DFT results

| Crystal | Space group | Theory | Remark | Result | measured |
|---|---|---|---|---|---|
| La3AgSiSe7 | No. 173 | r²SCAN | - | gap slope with pressure -21.1 meV/GPa; computed gap slope with log volume 1.19 eV; computed least direct gap slope with log volume 0.77 eV; hydrostatic bulk modulus 56.3 GPa | - |
| YMnF7 | P21/c | r²SCAN+U | - | gap slope with pressure 42.2 meV/GPa; computed gap slope with log volume -2.54 eV; computed least direct gap slope with log volume -2.48 eV; log moment slope with log volume 0.07; hydrostatic bulk modulus 60.2 GPa | - |
| Sc11Nb3O24 | P1 | r²SCAN | - | gap slope with pressure 2.6 meV/GPa; computed gap slope with log volume -0.46 eV; hydrostatic bulk modulus 181 GPa | - |
| GaMo4S8 | R3m | r²SCAN | - | gap slope with pressure -15.4 meV/GPa; computed gap slope with log volume 1.50 eV; computed least direct gap slope with log volume 0.98 eV; log moment slope with log volume 0.48; hydrostatic bulk modulus 97.4 GPa | - |
| C6H6CuN8O4 | No. 14 | r²SCAN+rVV10 | - | gap slope with pressure 5.9 meV/GPa; computed gap slope with log volume -0.12 eV; computed least direct gap slope with log volume -0.13 eV; hydrostatic bulk modulus 19.6 GPa | - |
| Cr3Sb(PO4)4 | No. 6 | r²SCAN+U | - | gap slope with pressure -12.2 meV/GPa; computed gap slope with log volume 0.76 eV; computed least direct gap slope with log volume -0.21 eV; log moment slope with log volume 0.01; hydrostatic bulk modulus 62.1 GPa | - |
| K2ZrO3 | Pnma | r²SCAN | - | gap slope with pressure 101 meV/GPa; computed gap slope with log volume -4.93 eV; computed least direct gap slope with log volume -4.93 eV; hydrostatic bulk modulus 48.7 GPa | - |
| ordered Cd0.5Zn0.5O | No. 31 | r²SCAN | - | gap slope with pressure -1.6 meV/GPa; computed gap slope with log volume 0.19 eV; computed least direct gap slope with log volume 0.19 eV; hydrostatic bulk modulus 122 GPa | - |
| WO3 | No. 14 | r²SCAN | - | gap slope with pressure 74.4 meV/GPa; computed gap slope with log volume -2.95 eV; computed least direct gap slope with log volume -2.92 eV; hydrostatic bulk modulus 39.6 GPa | - |
| Zn4O3S | I-42m | r²SCAN | - | gap slope with pressure 15.4 meV/GPa; computed gap slope with log volume -1.94 eV; computed least direct gap slope with log volume -1.94 eV; hydrostatic bulk modulus 126 GPa | - |
| K2NaYF6 | Fm-3m | r²SCAN | - | gap slope with pressure 104 meV/GPa; computed gap slope with log volume -4.40 eV; computed least direct gap slope with log volume -4.40 eV; hydrostatic bulk modulus 42.2 GPa | - |
| Sr6Co3ScO12 | No. 1 | r²SCAN+U | - | gap slope with pressure -2.9 meV/GPa; computed gap slope with log volume 0.38 eV; computed least direct gap slope with log volume 0.43 eV; log moment slope with log volume 0.44; hydrostatic bulk modulus 131 GPa | - |
| BiIn2Se4 | No. 87 | r²SCAN+rVV10 | - | gap slope with pressure -119 meV/GPa; computed gap slope with log volume 2.58 eV; computed least direct gap slope with log volume 0.82 eV; log moment slope with log volume 0.31; hydrostatic bulk modulus 21.6 GPa | - |
| C9H15NO7S | No. 1 | r²SCAN+rVV10 | - | gap slope with pressure 155 meV/GPa; computed gap slope with log volume -2.20 eV; computed least direct gap slope with log volume -2.25 eV; hydrostatic bulk modulus 14.1 GPa | - |
| Li2C2 | No. 71 | r²SCAN | - | gap slope with pressure -48.4 meV/GPa; computed gap slope with log volume 2.03 eV; hydrostatic bulk modulus 41.9 GPa | bulk modulus = 39 GPa (powder, synchrotron XRD in a diamond anvil cell) |
| Ba2Ag2TeSe2 | No. 12 | r²SCAN+rVV10 | - | gap slope with pressure 35.3 meV/GPa; computed gap slope with log volume -1.39 eV; computed least direct gap slope with log volume -1.39 eV; hydrostatic bulk modulus 39.4 GPa | - |
| La2O2(SO4) | No. 15 | r²SCAN | - | gap slope with pressure 13.2 meV/GPa; computed gap slope with log volume -1.46 eV; computed least direct gap slope with log volume -1.91 eV; hydrostatic bulk modulus 111 GPa | - |
| ordered TiFeCoGa0.5Al0.5 | No. 115 | r²SCAN | - | gap slope with pressure 1.3 meV/GPa; computed gap slope with log volume -0.28 eV; computed least direct gap slope with log volume -0.32 eV; hydrostatic bulk modulus 210 GPa | - |
| Cs4HgSb2 | No. 166 | r²SCAN+rVV10 | - | gap slope with pressure 152 meV/GPa; computed gap slope with log volume -1.80 eV; computed least direct gap slope with log volume -2.46 eV; hydrostatic bulk modulus 11.8 GPa | - |
| SrLaCuSbO6 | No. 7 | r²SCAN | - | gap slope with pressure -40.9 meV/GPa; computed gap slope with log volume 4.77 eV; computed least direct gap slope with log volume 4.13 eV; log moment slope with log volume 0.22; hydrostatic bulk modulus 117 GPa | - |
| Li4Zn(NH2)6 | No. 20 | r²SCAN | - | gap slope with pressure 115 meV/GPa; computed gap slope with log volume -2.49 eV; computed least direct gap slope with log volume -2.49 eV; hydrostatic bulk modulus 21.7 GPa | - |
| Cr2Se3S | P3m1 | r²SCAN+rVV10 | - | gap slope with pressure 10.0 meV/GPa; computed gap slope with log volume -0.30 eV; computed least direct gap slope with log volume -0.64 eV; log moment slope with log volume 0.61; hydrostatic bulk modulus 30.2 GPa | - |
| Cs2DyCl5 | No. 62 | r²SCAN+rVV10 | 4f levels left out | gap slope with pressure -58.0 meV/GPa; computed gap slope with log volume 1.08 eV; computed least direct gap slope with log volume 1.08 eV; hydrostatic bulk modulus 18.6 GPa | - |
| LiNbF6 | No. 148 | r²SCAN | - | gap slope with pressure 68.8 meV/GPa; computed gap slope with log volume -0.61 eV; hydrostatic bulk modulus 8.8 GPa | - |